First-principles data

IrO₄W (010) in Cmmm, No. 65, 13.4 Å film by DFT (PBEsol) => density of electronic states g(E) within roughly 0.2 eV on either side of the Fermi level 0.355 states/eV per atom
F₄Pb in I4/mmm, No. 139 by PET-OMat-S+D3(BJ) (machine-learned potential) => volume 15.4 Å3/atom; vs experimental value: volume 14.48 Å³/atom (diffraction)
wurtzite HgSe in P63mc, (11-20) surface, 8.9 Å film by SCAN => ionization potential (IP) 5.62 eV; vs experimental value: HgSe (F-43m): ionisation energy 5.8 eV (photoelectric threshold)
As₂GeK₂ in Ibam, No. 72, neutral germanium vacancy (V_Ge), 30-atom cell by r2SCAN meta-GGA => net magnetic moment of the simulation cell (spin only) 4 μ_B, maximum spin magnetic moment on a single atom 0.339 μ_B
cubic GaSb, tellurium on the antimony site (Te_Sb), 1 in 16 by DFT (PBEsol) (remark: doubtful) => substitutional energy 0.31 eV
Ge₆Nb₂Ta in C222, No. 21 by r2SCAN+rVV10 => density of electronic states g(E) within roughly 0.4 eV on either side of the Fermi level 0.326 states/eV per atom
SrNi2As2 in I4/mmm by SevenNet-l3i5 (machine-learned potential) => ΔEf -0.68 eV atom⁻¹
Ga₂SSe in P3m1, No. 156, two-dimensional (2D) nanosheet, 3 layers by HSE06@PBE => theoretical energy gap 2.31 eV
NiAl3 in R-3m, (11-20) surface, 7.1 Å film by PET-OMat-S (machine-learned potential) => E_surf 1.22 J m-2
L12 InLa₃ (111) in Pm3̄m, No. 221, 5.9 Å film by DFT (PBE) => workfunction 3.08 eV
GeMn₃ in Pm3̄m, No. 221 by DFT (PBEsol) => a 3.593 angstrom, density ρ 8.498 g/cm3, mean NN distance 2.541 angstrom, separation of the closest pair of atoms 2.541 angstrom
wurtzite CdTe (101̄0), 12.1 Å film by r2SCAN+rVV10 => theoretical direct band gap 1.564 eV; vs experimental value: CdTe (P63mc): band gap 1.47 eV (film, UV-Vis absorption)
CN₅Ti₆ (010) in C2/m, No. 12, 4.5 Å film by optB88-vdW (remark: doubtful: it includes the strain energy of another functional's geometry) => E_surf 3.22 J m-2
cubic AlP (110), 3.9 Å film by revPBE+D3(BJ) (remark: doubtful: it includes the strain energy of another functional's geometry) => E_surf 1.10 J m-2
2H-CSi by PBE0 => theoretical widest band gap in the vicinity of the Fermi level 3.923 eV, theoretical HOMO-LUMO gap 3.923 eV; vs experimental value: band gap 3.2 eV (2H)
BGaSb₂ in P3m1, No. 156 by PET-OMat-S (machine-learned potential) => volume 23.8 Å3/atom
rock-salt SnTe, neutral tin vacancy (V_Sn), 32-atom cell by DFT (PBEsol) => mean outward NN displacement Δr around the defect 0.012 angstrom, maximum change in position of a host atom 0.045 angstrom
C₂GePb₃ (112̄0) in P3m1, No. 156, 4.0 Å film by DFT (PBE) => mean NN distance 2.321 angstrom, geometric slab thickness excluding atomic radii 3.350 angstrom, separation of the closest pair of atoms 2.211 angstrom
HfN₅Zr₄ in Immm, No. 71 by RPBE => ΔEf -1.77 eV atom⁻¹
AgCrS₂ (112̄0) in R3m, No. 160, 3.5 Å film by DFT (PBE) => workfunction 4.85 eV
P₄Ta in C2/c, No. 15, neutral phosphorus vacancy (V_P) (next to 2 P and 2 Ta), 30-atom cell by DFT (PBEsol) => mean outward NN displacement Δr around the defect -0.080 angstrom, maximum change in position of a host atom 0.263 angstrom
CoSiW in Pnma, No. 62 by PET-OMat-S (machine-learned potential) => ΔEf -0.41 eV atom⁻¹
thortveitite-type Ge₂In₂O₇, nitrogen on the oxygen site (N_O) (site 3 of 3), 1 in 21 by mBJ => net magnetic moment of the simulation cell (spin only) 1 μ_B, maximum spin magnetic moment on a single atom 0.625 μ_B
AlGa₃P₄ in P4̄3m, No. 215, nickel on the gallium site (Ni_Ga), 1 in 12 by DFT (PBE) (remark: doubtful: it includes the strain energy of another functional's geometry) => substitutional energy 1.74 eV
Al₄LaY in F4̄3m, No. 216, zirconium on the lanthanum site (Zr_La), 1 in 4 by DFT (PBE) => density of electronic states g(E) within roughly 0.4 eV on either side of the Fermi level 0.548 states/eV per atom
GePt₂Si (100) in Pmn2₁, No. 31, 7.3 Å film by DFT (PBE) => workfunction 4.76 eV
BGa₃P₄ in P4̄3m, No. 215 by DFT (PBE) => hardness (Vickers, empirical estimate) 9.461 GPa, polycrystalline longitudinal elastic wave velocity vl 6.693 km s⁻¹, polycrystalline transverse sound velocity 4.008 km s⁻¹, Debye temperature from elastic constants 501.0 K
Al2Cu in P-3m1, (0001) surface, 6.2 Å film by DFT-LDA => workfunction 4.43 eV
Bi₂Ge₂Te₅ in Cm, No. 8 by r2SCAN meta-GGA (remark: doubtful: the k-mesh, or the interpolation on it, may be too coarse) => volume 33.7 Å3/atom
Ag₂Mg in C2/m, No. 12 by DFT (PBE) => separation of the closest pair of atoms 2.877 angstrom
MoW2S6 in Cm, sheet, 1 layer by DFT-LDA => CBM depth below vacuum 4.37 eV
CoMoNi₃V in C2, No. 5 by DFT (PBE) => density of electronic states g(E) within roughly 0.4 eV on either side of the Fermi level 0.991 states/eV per atom, ΔE_mix vs. C2/m VMoNi₄ and C2/m VMoCo₄ 6.153 meV per atom